DFT results

Q: What does r2SCAN give for Li3Ag2F5 (No. 71)?
A: The electron effective mass is 0.95 m_e.

Q: What does PBEsol give for white tin (tin) ((110) in-plane biaxial strain of +0.5%)?
A: The volume is 27 Å³/atom.
In experiments on unstrained Sn (I41/amd), the volume is 27.06 Å³/atom (298 K, diffraction).

Q: What does PBE give for CsRbMg2F6 (No. 187)?
A: The volume is 18 Å³/atom.

Q: What does r2SCAN give for AuCd-type MoIr?
A: The longest distance from Mo to its first shell of neighbours is 2.800 Å.